{"compound": "Ti2Se3", "space_group": "R-3m", "system": "-1% [11-20] uniaxial strain", "method": "rVV10", "electronic DOS in a window of about ±0.2 eV centered on the Fermi energy [states/eV per atom]": 1.115, "strain energy Es [meV atom⁻¹]": 0.637, "axial stress under uniaxial loading (tensile positive) [GPa]": -0.816}
{"compound": "Ba3Zr2O7", "space_group": "Immm", "system": "with the lattice vectors of Ba3Ti2O7", "method": "r²SCAN", "average nearest-neighbour interatomic distance [Å]": 2.176, "avg. NN distance at the Zr site (6 neighbors) [Å]": 2.034}
{"compound": "wurtzite cadmium telluride", "space_group": "P6_3mc", "method": "Stillinger-Weber (force field)", "remark": "without LO-TO splitting", "maximum zone-center phonon frequency (no LO-TO splitting) [cm^-1]": 204, "observed": "CdTe (F-43m): highest zone-centre phonon 141 cm⁻¹ (Raman scattering)"}
{"compound": "CoPd3Ni4", "space_group": "I4/mmm", "method": "HISS", "cell volume per atom [Å³ per atom]": 13.5}
{"compound": "Cr3MnSe8", "space_group": "R-3m", "method": "PBEsol+DMFT", "largest persistent d-electron local moment in the paramagnet [μ_B]": 3.061, "largest instantaneous d-shell moment m_inst [μ_B]": 3.312}
{"compound": "GaAl5As6", "space_group": "Pmm2", "method": "PBEsol", "cell length a [Å]": 4.019, "lattice constant b [Å]": 12.06, "length of lattice vector c [Å]": 5.668, "ρ [g/cm³]": 3.955, "average nearest-neighbour interatomic distance [Å]": 2.458, "d_min(Al–first shell) [Å]": 2.458}
{"compound": "Mg3WN4", "space_group": "C2/m", "system": "(001) in-plane biaxial strain of -0.5%", "method": "PBEsol", "cell volume per atom [Å³ per atom]": 11.9}
{"compound": "Heusler MnCo2Ge", "system": "(111) in-plane biaxial strain of -1%", "method": "HSE06", "magnetic moment per atom [μ_B/atom]": 1.33, "observed": "unstrained MnCo2Ge (Fm-3m): saturation moment per atom 1.27 μB (low temperature compared to Tc, SQUID magnetometry)"}
{"compound": "PbHgSeTe", "space_group": "P2/m", "method": "SOGGA", "E_form [eV atom⁻¹]": -0.21}
{"compound": "NbNi2Al8", "space_group": "Immm", "system": "(100) in-plane biaxial strain of +3%", "method": "r²SCAN", "cell volume per atom [Å³ per atom]": 15.3}
{"compound": "MgSc2Pb2", "space_group": "P4/mbm", "method": "SevenNet-l3i5 (machine-learned potential)", "bulk modulus [GPa]": 55}
{"compound": "ZrFePd2", "space_group": "I4/mmm", "method": "r²SCAN", "cell volume per atom [Å³ per atom]": 15.8}
{"compound": "HfSnS4", "space_group": "P-3m1", "method": "r2SCAN+rVV10", "cell volume per atom [Å³ per atom]": 22.6}
{"compound": "Mg2Ge3ZnS6", "space_group": "P2/m", "system": "at 3 GPa", "method": "r2SCAN+rVV10", "electronic DOS in a window of about ±0.4 eV centered on the Fermi energy [states/eV per atom]": 0.043}
{"compound": "La2YO2", "space_group": "I4/mmm", "method": "HSE06", "calculated band-gap energy [eV]": 0.00}
{"compound": "MoPd", "space_group": "Pm-3m", "method": "r²SCAN", "cell volume per atom [Å³ per atom]": 15.5}